| Compound | Space group | System | Method | Remark | Result | experimental value |
|---|---|---|---|---|---|---|
| Ta4FeP | P4/mcc | - | DFT-PBE | - | heat of formation -0.42 eV/atom | - |
| 4H-zinc sulfide | P6_3mc | under biaxial strain of +1.5% in the (0001) plane | DFT-r2SCAN | - | conduction-band effective mass 0.19 m₀ | unstrained ZnS (hexagonal (C6v)): electron mass = 0.28 m_e (single crystal) |
| ScTaGe4 | F222 | +1.6% strain along [100], no Poisson relaxation | DFT-PBE | - | mean NN distance 2.709 angstrom; d_min(Sc–first shell) 2.717 angstrom; longest Sc bond length in the first coordination shell 2.988 angstrom | - |
| rock-salt potassium iodide | - | - | WC | - | conduction-band effective mass 0.32 m₀ | electron mass = 0.398 m_e (NaCl structure, band mass, not polaron mass) |
| TiWAl6 | C2/m | - | PET-OMat-S (machine-learned potential) | - | heat of formation -0.29 eV/atom | - |
| Sr4AuInN2 | Amm2 | +3.6% strain along [100], no Poisson relaxation | DFT-PBEsol | - | mean NN distance 2.646 angstrom; d_min(In–first shell) 2.949 angstrom; longest In bond length in the first coordination shell 2.949 angstrom | - |
| iron(II) fluoride | P4_2/mnm | - | DFT-PBEsol | - | G_H 33.30 GPa; VRH Young's modulus 90.76 GPa; maximum local spin moment 3.288 Bohr magnetons; ν_VRH 0.363; aggregate compressional wave velocity V_P 5.929 km/s; shear sound speed (polycrystalline) 2.753 km/s | ordered moment = 3.93 μB (rutile, single crystal, for Fe, high-energy nonresonant magnetic x-ray diffraction) |
| Sb2S2Te | I4_1md | - | DFT (LDA) | doubtful: it relaxed to a cell whose proportions differ from the given one's by over 8% | orientationally averaged effective hole mass (harmonic average) 0.428 m₀ | - |
| Bi2FeGaO6 | R3 | - | DFT-r2SCAN | - | computed energy gap 1.61 eV | - |
| TlAlPAs | R3m | - | DFT (LDA) | - | density 5.748 g/cm^3; mean NN distance 2.471 angstrom; a-axis lattice constant 4.088 angstrom; lattice parameter c 20.20 angstrom; ⟨d_NN⟩ (Tl site, 4-fold coordination) 2.591 angstrom | - |
| HfZrS4 | - | sheet, +3% uniaxial strain in its plane, at right angles to a shortest lattice vector | optB88-vdW | - | ionisation energy 6.71 eV | - |
| IrPt | R-3m | - | DFT (LDA) | - | mean density of states in a window of roughly ±0.2 eV centred on E_F 1.352 states/eV per atom; ⟨v_F⟩ 4.817 10⁵ m/s | - |
| Hf4BNS2 | P-3m1 | - | DFT-PBE | doubtful | mean density of states in a window of roughly ±0.2 eV centred on E_F 0.120 states/eV per atom | - |
| In2AlP2As | I-4m2 | - | DFT-PBE | - | conduction-band effective mass 0.08 m₀ | - |
| Bi3SbSe2Te4 | - | nanosheet, in-plane strain: -0.75%, biaxial | PBE+rVV10L | doubtful | electron affinity (EA) 4.66 eV | - |
| copper antimony diselenide | P3m1 | - | PET-OMat-S (machine-learned potential) | - | heat of formation -0.02 eV/atom | CuSbSe2 (Pnma): formation enthalpy = -98.5 kJ/mol (298 K, EMF) |
| ScSbTe3 | - | sheet | DFT-r2SCAN | - | ionisation energy 5.44 eV | - |
| Sc2Ge2Te5 | P-3m1 | -1.2% biaxial strain in the (0001) plane | rev-vdW-DF2 | - | volume 28.1 Å³ per atom | - |
| Ti2Si3C5 | P3m1 | +1% strain applied along the [0001] axis | DFT-PBEsol | - | volume 11.4 Å³ per atom | - |
| orthorhombic platinum silicide | Pnma | -1% strain applied along the [010] axis | DFT-PBE | - | mean density of states in a window of roughly ±0.2 eV centred on E_F 0.247 states/eV per atom; strain energy 0.843 meV atom⁻¹; uniaxial stress (tension positive) -1.602 GPa | - |
| Sc2AgSiN4 | P-6m2 | on the lattice of Sc2AgGeN4 | DFT-PBEsol | - | mean NN distance 1.982 angstrom; ⟨d_NN⟩ (Si site, 5-fold coordination) 1.964 angstrom | - |
| Ti5C2N3 | C2/m | - | DFT-PBEsol | - | volume 9.6 Å³ per atom | - |
| AgGaBr4 | - | sheet | revTPSS | - | ionisation energy 6.25 eV | - |
| TiSTe | - | nanosheet | DFT-r2SCAN | doubtful | mean density of states in a window of roughly ±0.2 eV centred on E_F 0.281 states/eV per atom | - |